crystal & symmetry & system & experiment & functional & remark & result \\
\hline
L11 PtCo & - & spins alternating (0001) planes & PtCo (P4/mmm): volume = 13.34 Å³/atom (diffraction) & PBEsol & - & mean atomic volume 13.0 A^3/atom \\
orthorhombic NiCoFe$_2$B$_2$ & Fmm2 & +1.5% biaxial strain in the (001) plane & - & LDA & doubtful & magnetization M 0.65 μB/atom \\
orthorhombic Ti$_2$SiGe & Pmmm & at 10 GPa & - & LDA & - & mean atomic volume 13.5 A^3/atom \\
tetragonal IrO$_2$ & P4$_2$/mnm & -3% uniaxial strain along [001] & unstrained IrO2 (P42/mnm): density = 11.7 g/cm³; unstrained IrO2 (rutile, P42/mnm): a = 4.49, c = 3.14 Å & PBEsol & - & cell length a 4.518 Å; lattice parameter c 3.056 Å; crystal density 11.94 g/cc; ⟨d$_{NN}$⟩ 1.951 Å; min. O–1NN distance 1.951 Å; longest O–X distance (X = first-shell neighbor) 1.971 Å \\
orthorhombic TiZrBa$_2$O$_6$ & Pmm2 & - & - & LDA & doubtful: it includes the strain energy of another functional's geometry & formation energy per atom -3.73 eV atom⁻¹ \\
monoclinic W$_2$Ta$_3$C$_5$ & C2/m & - & - & PBEsol & - & mean atomic volume 10.7 A^3/atom \\
NbTaCo4 & F-43m & - & - & PBEsol & - & mean atomic volume 12.2 A^3/atom \\
hexagonal GaB$_5$N$_3$P$_3$ & P$\bar{6}$m2 & - & - & LDA & - & hole conductivity effective mass (directional harmonic mean) 0.183 m_e \\
hexagonal H$_2$CdO$_2$ & - & +0.5% biaxial strain in the (0001) plane & unstrained H2CdO2 (brucite type, P-3m1): a = 3.496 Å; unstrained H2CdO2 (trigonal, P-3m1): density = 4790 kg/m³, or 4.79 g/cm³ (288 K) & r2SCAN+D3(BJ) & - & cell length a 3.529 Å; lattice parameter c 4.545 Å; crystal density 4.960 g/cc; ⟨d$_{NN}$⟩ 1.237 Å; min. H–1NN distance 0.968 Å; longest H–X distance (X = first-shell neighbor) 0.968 Å \\
tetragonal Ti$_2$Sb & I4/mmm & - & - & MACE-MPA-0 (machine-learned potential) & - & formation energy per atom -0.48 eV atom⁻¹ \\
Mo4SSe6Te & Pm & +3% uniaxial strain along [010] & - & PBE+D3(BJ) & - & mean atomic volume 20.3 A^3/atom \\
orthorhombic Ti$_2$LaKO$_6$ & Pmm2 & - & - & SevenNet-0 (machine-learned potential) & - & min. optical phonon freq. at Γ (imag. as negative) 70.50 cm⁻¹ \\